In the lab, SiC (3C (zinc blende), F-43m) shows a highest zone-centre phonon of 797.5 cm⁻¹ (292 K, FTIR reflectance).
Q: What does PBEsol give for 8H-silicon carbide (P6_3mc) (remark: without LO-TO splitting)?
A: The highest zone-center phonon frequency is 943 cm-1.

Q: What does PBEsol give for CuInSSe (I2_12_12_1) (-1.5% [001] uniaxial strain)?
A: The energy relative to the unstrained cell is 0.643 meV/atom and the uniaxial stress, positive in tension is -0.610 GPa.

Task: estimate the r2SCAN result for Mg3Zn4Se7 (R3m) (remark: without LO-TO splitting).
Answer: highest zone-center phonon frequency 340 cm-1

Task: estimate the r2SCAN result for intermetallic Hf8Rh2AgAu (I4/mmm) ((110) in-plane biaxial strain of -1%).
Answer: volume 19.3 Å³/atom

Task: estimate the Stillinger-Weber (force field) result for ordered Cd0.5Hg0.5S (I-42d) ((100) in-plane biaxial strain of +1%).
Answer: energy relative to the unstrained cell 1.538 meV/atom and mean in-plane stress, positive in tension 0.975 GPa

Q: What does MACE-MPA-0 (machine-learned potential) give for ordered Ga0.5Al0.5As0.75Sb0.25 (Cmm2) (+3% [010] uniaxial strain)?
A: The lowest optical phonon at the zone centre (negative if imaginary) is 71.18 cm⁻¹.

Task: estimate the PBEsol result for CuAl2Se3Br (Cm).
Answer: elastic Debye temperature 245.0 K

Task: estimate the SCAN+rVV10 result for magnesium tantalum iodide (MgTaI4) (R-3m) (remark: doubtful: it includes the strain energy of another functional's geometry).
Answer: formation energy -0.69 eV/atom

Q: What does r2SCAN+rVV10+SOC give for FrCsAt2 (P4/mmm) (+1.6% biaxial strain in (001), no Poisson relaxation)?
A: The energy relative to the unstrained cell is 2.443 meV/atom and the mean in-plane stress, positive in tension is 0.458 GPa.

Q: What does PBEsol give for tantalum zinc gallium germanide (TaZnGaGe) (I-4m2)?
A: The formation energy is -0.11 eV/atom.

Task: estimate the r2SCAN result for Zr3FeO (Pm-3m) (remark: not the ground state).
Answer: density of states within about 0.2 eV of the Fermi level 0.789 states/eV per atom, spin polarisation near the Fermi level -26.84 % and largest spin moment on one atom 3.107 μB

Task: estimate the PBEsol result for ordered Mg2In0.5Ga0.5AsN4 (Pm).
Answer: volume 12.3 Å³/atom

Task: estimate the PBEsol result for lanthanum copper silicide (La2CuSi3) (P-6m2) (in the unit cell of La2AgSi3) (remark: doubtful).
Answer: electron-phonon coupling constant λ 0.481

Q: What does PET-OMAD-S (machine-learned potential) give for magnesium scandium oxide (Mg2Sc6O) (Fm-3m)?
A: The longitudinal speed of sound in a polycrystal is 5.971 km/s, the transverse speed of sound in a polycrystal is 3.395 km/s and the elastic Debye temperature is 412.6 K.

Q: What does GFN1-xTB (tight binding) give for ordered In0.2Al0.8P0.6As0.4 (Imm2) ((001) in-plane biaxial strain of -1.2%) (remark: without LO-TO splitting)?
A: The highest zone-center phonon frequency is 420 cm-1.

Task: estimate the TPSSh result for strontium lanthanum tantalum selenide (Sr2LaTaSe6) (R-3).
Answer: computed smallest direct gap 1.382 eV